First-principles data

- Cs2MoNaF6 in Fm-3m: PW91 (remark: doubtful) electron band mass 7.43 m₀
- GeSi3 in Pmn21: PBEsol (remark: doubtful) electron band mass 0.26 m₀
- caesium carbonate in P6₃/mcm: PBE electron band mass 0.62 m₀
- Sc₂GaN₃ in P3̄m1: PBEsol electron band mass 0.38 m₀
- SnSi₃O₈ in Fmm2: PBEsol electron band mass 0.88 m₀
- In₃GaTe₄ in P3m1: r²SCAN+D3(BJ) electron band mass 0.11 m₀
- MgPbN₂ in R3̄m: PBEsol (remark: doubtful: the gap is so narrow that the bands may be inverted) electron band mass 0.08 m₀
- MgSnO₂ in P4mm, at 6 GPa: r²SCAN+D3(BJ) electron band mass 1.18 m₀
- Al₄P₃Sb in Cm, +2.4% shear strain between [010] and [001]: WC (remark: doubtful) electron band mass 0.32 m₀
- GeSiN2O in Cm, +1.5% uniaxial strain along [010]: PBE electron band mass 0.45 m₀
- SnPSe₃ in P2₁/c, -2% uniaxial strain along [100]: PBE (remark: doubtful: the k-points may have missed a band edge, or a crossing of bands) electron band mass 0.63 m₀
- RbK2Mn2F7 in I4/mmm: PBE (remark: not the ground state) electron band mass 0.51 m₀
- In3GaSe4, sheet: PBEsol electron band mass 0.17 m₀
- TiHfO₄ in Cmmm, +1.6% biaxial strain in the (001) plane: PBE electron band mass 0.96 m₀
- Al2PAs in R3m: PBE+D3 electron band mass 0.32 m₀
- Ag₃SCl in R3: r2SCAN electron band mass 0.25 m₀
- NaAgLi2H8N4 in C2, +3.6% uniaxial strain along [001]: PBE+D3(BJ) electron band mass 0.57 m₀
- Al₈AsPSb₆ in Amm2: PBEsol electron band mass 0.18 m₀
- GeBi₂Te₄, freestanding sheet, +1% uniaxial strain along a shortest lattice vector: PBEsol electron band mass 0.10 m₀
- Zn₆S₃SeTe₂ in P3m1: PBE electron band mass 0.14 m₀
- La2ScAlO6 in R-3, +1.6% biaxial strain in the (0001) plane: LDA (remark: doubtful) electron band mass 2.16 m₀
- LuAlGa₂O₆ in Cm: PBE electron band mass 0.33 m₀
- Zn₄SiGe₃N₈ in P1: r²SCAN+D3(BJ) electron band mass 0.24 m₀
- InGaN₂ in Cm, +1.5% uniaxial strain along [100]: RPBE electron band mass 0.05 m₀
- Sr₂HfZrO₆ in I4/m, +1.6% biaxial strain in the (001) plane: LDA electron band mass 0.62 m₀
- potassium hexabromoselenate in Fm3̄m: PBE+D3 electron band mass 0.35 m₀
- Mg₂Cd₃Hg₃S₈ in P222, on the lattice of Mg2Cd3Hg3Se8: r2SCAN electron band mass 0.13 m₀
- Na₅LiF₆ in C2/m, -0.5% uniaxial strain along [100]: PBEsol electron band mass 0.58 m₀
- PbBPF10 in P-62m: PW91 electron band mass 1.26 m₀
- Ge2Sc2Se5 in P-3m1: rev-vdW-DF2 electron band mass 0.24 m₀
- Cd₂SeS in Pmn2₁, +1.5% biaxial strain in the (001) plane, other dimensions held: r2SCAN electron band mass 0.12 m₀
- CuI in P3m1: PBE+D3 electron band mass 0.23 m₀; vs experiment: CuI (F-43m): electron mass 0.3 m_e (quoted handbook value)